We ran GW (G0W0 from PBE) on zinc-blende AlAs [F-43m] (-3% uniaxial strain along [110]) and found that its calculated bandgap energy is 1.8 eV. In the lab, unstrained AlAs (F-43m) shows a band gap of 2.23 eV.

We ran GFN1-xTB (tight binding) on GeSi3 [P3m1] (+0.8% equibiaxial strain in (0001)) and found that its calculated E_g^dir is 0.677 eV.

When TiHfCP [P4/mmm] is calculated with SevenNet-0 (machine-learned potential) (remark: without LO-TO splitting), the highest optical phonon frequency at Γ is 446 cm⁻¹.

When LuCuS2 [P3m1] is calculated with PBEsol, the formation energy from the elements is -1.4 eV per atom.

We ran PBEsol on cubic SrF2 [Fm-3m] (-0.75% equibiaxial strain in (110)) (remark: doubtful) and found that its reciprocal of the direction-averaged inverse hole effective mass is 2.077 mₑ.

We ran PBEsol on 3C-SiC [F-43m] (-1% uniaxial strain along [110]) (remark: without LO-TO splitting) and found that its highest optical phonon frequency at Γ is 798 cm⁻¹. Experimentally, unstrained SiC (3C (zinc blende), F-43m) has a highest zone-centre phonon of 797.5 cm⁻¹ (292 K, FTIR reflectance).

We ran PBEsol on Cu (-2.4% equibiaxial strain in (001)) and found that its DOS near E_F (about ±0.2 eV) is 0.296 states/eV per atom, its ⟨v_F⟩ is 10.90 10⁵ m/s, its direction-averaged Drude plasma frequency is 9.140 eV, its in-plane Drude plasma frequency is 9.121 eV, its ω_p ∥ c is 9.178 eV and its direction-averaged ρλ is 6.440 10⁻¹⁶ Ω m². Measurements on unstrained Cu (Fm-3m) find a plasma energy of 8.8 eV (Drude fit to optical data), a plasma energy of 9.3 eV (bulk) and a plasma energy of 8.9 eV.

We ran PET-OMAD-S (machine-learned potential) on TiPtSi [F-43m] and found that its formation energy from the elements is -1.0 eV per atom.

When ZrTaCN [P4/mmm] is calculated with PBEsol, the DOS near E_F (about ±0.2 eV) is 0.316 states/eV per atom, the ⟨v_F⟩ is 8.907 10⁵ m/s, the arithmetic mean of the Voigt and Reuss shear moduli is 193.7 GPa, the Young's modulus (Voigt–Reuss–Hill average) is 477.3 GPa, the elastic stiffness c11 is 504.7 GPa and the elastic stiffness c12 is 250.4 GPa.

When rock-salt NaCl [Fm-3m] is calculated with PBEsol, the longitudinal acoustic velocity (polycrystalline average) is 4.588 km s⁻¹, the transverse sound velocity v_t of the polycrystalline aggregate is 2.634 km s⁻¹ and the Debye temperature Θ_D from the average sound velocity is 310.6 K. In experiments on it, the longitudinal speed of sound is 4.666 km/s (isotropic speed), the transverse speed of sound is 2.59 km/s (halite) and the Debye temperature is 281 K (representative value).

We ran r2SCAN on NbMo3 [Cmmm] and found that its cell volume per atom is 16 Å³/atom.

When ScGaN2 [R-3m] (+0.5% biaxial strain in the (0001) plane) is calculated with RPBE, the cell volume per atom is 11 Å³/atom.

We ran LDA on CdI2-type PdTe2 (uniaxial [11-20] strain of -4.5%, laterally clamped) and found that its DOS near E_F (about ±0.2 eV) is 0.463 states/eV per atom and its ⟨v_F⟩ is 7.189 10⁵ m/s.

When GaAl2N3 [I4/mmm] (+3% axial strain in the [100] direction) is calculated with PBE, the effective mass of electrons is 0.35 mₑ.

When xenotime YPO4 is calculated with PET-OMAD-S (machine-learned potential), the arithmetic mean of the Voigt and Reuss shear moduli is 65.41 GPa, the Young's modulus (Voigt–Reuss–Hill average) is 170.3 GPa, the elastic stiffness c11 is 262.5 GPa, the elastic stiffness c12 is 32.74 GPa, the elastic stiffness c13 is 94.22 GPa and the elastic stiffness c33 is 357.0 GPa.

We ran PBEsol on body-centered cubic Na and found that its room-temperature resistivity is 4 μΩ-cm. As measured, it has a resistivity of 4.2 μΩ cm (bcc, 273 K).

When Zr2HfC3 [I4/mmm] is calculated with PBEsol, the cell volume per atom is 13 Å³/atom.

We ran PBEsol on TaNb3 [P4/mmm] and found that its product of resistivity and electron mean free path in the ab plane is 4.241 10⁻¹⁶ Ω m² and its ρλ figure of merit for c-axis transport is 4.156 10⁻¹⁶ Ω m².

When KScO2 [R-3m] is calculated with PBEsol (remark: without LO-TO splitting), the highest optical phonon frequency at Γ is 520 cm⁻¹.

When Al2PAs [P3m1] (+2.4% equibiaxial strain in (11-20)) is calculated with PBE, the effective mass of electrons is 0.33 mₑ.

We ran PET-MAD-S 1.6 (machine-learned potential) on AlB2-type TaB2 [P6/mmm] (-1% equibiaxial strain in (11-20)) (remark: without LO-TO splitting) and found that its highest optical phonon frequency at Γ is 858 cm⁻¹.

When HfNiSi [F-43m] is calculated with SCAN, the formation energy from the elements is -0.9 eV per atom.

We ran r2SCAN on CaSn2Sb2 [P-3m1] (in the CaZn2Sb2 lattice) and found that its DOS near E_F (about ±0.2 eV) is 0.472 states/eV per atom, its direction-averaged Drude plasma frequency is 4.449 eV, its in-plane Drude plasma frequency is 3.945 eV, its ω_p ∥ c is 5.316 eV, its direction-averaged ρλ is 17.82 10⁻¹⁶ Ω m² and its product of resistivity and electron mean free path in the ab plane is 21.71 10⁻¹⁶ Ω m².

When CdAs2 [I4122] (-1.6% biaxial strain in the (001) plane) is calculated with PBE+D3, the cell volume per atom is 25 Å³/atom.